We ran PBE on Fe3Pd (Pm-3n) and found that its volume per atom is 13.1 A^3/atom. Measurements on Fe3Pd (Pm-3m) find a volume of 13.91 Å³/atom (diffraction).
We ran r²SCAN on Ag6W4S11 (P21/m) and found that its calculated E_gap is 0.90 eV.
When Pb3S2Br2 (R-3m) is calculated with r²SCAN+rVV10, the formation energy from the elements is -0.81 eV per atom.
When Sr3Bi2Mn2O9 (Imm2) is calculated with r²SCAN, the formation energy from the elements is -2.25 eV per atom.